Simulation summary

Within GGA-PBEsol, Ca2F6Mg in No. 162 (uniaxial strain ε = +3% along [0001]) is found to have an energy relative to the unstrained cell of 1.858 meV/atom and a uniaxial stress, positive in tension of 1.502 GPa. Within HISS, TiAl in Cm is found to have a density of states within about 0.2 eV of the Fermi level of 0.309 states/eV per atom. infinite-layer SrCuO2 in P4/mmm (+2.25% uniaxial strain along [100], other dimensions held) was studied in HSE, where its lowest optical phonon at the zone centre (negative if imaginary) equals 142.6 cm⁻¹. Within M08-HX, half-Heusler HfRhAs in F-43m is found to have a calculated band gap of 3.25 eV. Ba3O8Ta2 in No. 166 was studied in SevenNet-0 (machine-learned potential), where its volume equals 18.2 Å³ per atom. Cd3FeIr2 in No. 123 was studied in GGA-PBEsol (remark: not the ground state; without LO-TO splitting), where its highest zone-center phonon equals 220 cm⁻¹. CaIr2SiGe in I4mm was studied in SevenNet-l3i5 (machine-learned potential), where its bulk modulus equals 124 GPa. AgAsMgS4 in No. 82 was studied in evGW0@r²SCAN, where its calculated smallest direct gap equals 3.510 eV. Within optB88-vdW, arsenic nitride in No. 12 (remark: doubtful: it relaxed to a cell whose proportions differ from the given one's by over 8%) is found to have a volume of 22.5 Å³ per atom. Within GGA-PBEsol, Cs3BrCl2 in Cmcm is found to have a hole mass (harmonic mean over directions) of 2.020 m_e, a shear modulus (Hill average) of 5.77 GPa, a Young's modulus (Hill average) of 15.16 GPa, a highest zone-centre vibration of the computed cell of 126.0 cm⁻¹, an energy of mixing from CsCl and CsBr in the P63/mmc structure of 3.213 meV/atom and a Poisson's ratio (Hill average) of 0.312. Within HSE, AuCs5O2Te in No. 123 (remark: without LO-TO splitting) is found to have a highest zone-center phonon of 573 cm⁻¹. Na2O4Pd3 in No. 71 (under uniaxial strain of +2% in the [001] direction, other dimensions fixed) was studied in optB88-vdW, where its calculated smallest direct gap equals 0.286 eV. Experiment gives Li2O (Fm-3m) a static permittivity of 8.06 (by infrared reflectivity, on a single crystal). lithia in No. 62 (uniaxial strain ε = +0.5% along [010]) was studied in GGA-PBEsol, where its static dielectric constant equals 14.1. Within DFT-LDA, BiNb2O8Sb in No. 82 (remark: doubtful: it includes the strain energy of another functional's geometry) is found to have a formation energy of -2.41 eV per atom. A15 IrMo3 (at 2.5 GPa) was studied in BEEF-vdW (remark: without LO-TO splitting), where its highest zone-center phonon equals 269 cm⁻¹. Within PBEsol+D3(BJ), Hg4PbS4Se in No. 160 is found to have a calculated band gap of 0.21 eV. As measured, AlN (P63mc) has a volume of 10.43 Å³/atom (diffraction). AlN in F-43m was studied in SevenNet-l3i5 (machine-learned potential), where its volume equals 10.7 Å³ per atom. Fr2H6KRb3 in No. 8 was studied in r²SCAN+rVV10, where its volume equals 27.7 Å³ per atom. chalcopyrite AgInSe2 in I-42d (+1.5% biaxial strain in the (110) plane, other dimensions held) was studied in HSE, where its mean distance to the nearest neighbour equals 2.642 Å, its shortest distance from Ag to its first shell of neighbours equals 2.704 Å and its longest distance from Ag to its first shell of neighbours equals 2.713 Å. Within DD-r²SCANH, ScNaTe2 in P-421m is found to have a calculated smallest direct gap of 1.461 eV. AlAs3Ga3Sb in No. 25 was studied in r²SCAN, where its volume equals 24.3 Å³ per atom. In the lab, unstrained MnTe (NiAs type, P63/mmc) shows an ordered moment of 5 μB (for Mn). Within LDA (VWN), manganese(II) telluride in No. 36 (uniaxial strain ε = +2.4% along [100]) is found to have a largest spin moment on one atom of 3.992 μB. Within GGA-PBEsol, CuNi2Ti in No. 123 is found to have a density of states within about 0.2 eV of the Fermi level of 0.386 states/eV per atom, a mean Fermi velocity of 4.282 10⁵ m/s, a Drude plasma energy (mean over directions) of 4.168 eV, a Drude plasma energy (in the basal plane) of 4.665 eV, a Drude plasma energy (along c) of 2.934 eV and a resistivity times mean free path, ρλ (mean over directions) of 13.40 10⁻¹⁶ Ω m². In the lab, unstrained SiC (R3m) shows a volume of 10.33 Å³/atom (diffraction). 4H-silicon carbide in No. 186 (+1% biaxial strain parallel to (10-10)) was studied in r²SCAN, where its volume equals 10.5 Å³ per atom. Within GGA-PBEsol, BaSr2Zn3O6 in C2 is found to have a longitudinal speed of sound in a polycrystal of 5.083 km/s, a transverse speed of sound in a polycrystal of 2.438 km/s and an elastic Debye temperature of 327.5 K. CrLiSe2 in No. 160 was studied in PET-OMat-S (machine-learned potential), where its volume equals 20.3 Å³ per atom. Within GGA-PBEsol, Be2STe3Zn2 in No. 25 is found to have a static dielectric constant of 10.3. HfO8SrV2 in No. 12 was studied in vdW-DF2 (remark: without LO-TO splitting), where its highest zone-center phonon equals 915 cm⁻¹. MnMo2Ti in No. 216 was studied in AM05, where its density of states within about 0.2 eV of the Fermi level equals 0.709 states/eV per atom and its mean Fermi velocity equals 4.105 10⁵ m/s. Within r²SCAN, AlW3 in No. 223 is found to have a volume of 15.4 Å³ per atom. ordered ZnS0.8Te0.2 in No. 156 (uniaxial strain ε = -2% along [1-100]) was studied in HSE12s, where its calculated smallest direct gap equals 0.989 eV, its energy relative to the unstrained cell equals 2.385 meV/atom and its uniaxial stress, positive in tension equals -1.750 GPa. CoLaPdTi2 in No. 107 was studied in RPA@r²SCAN, where its formation energy equals -0.30 eV per atom.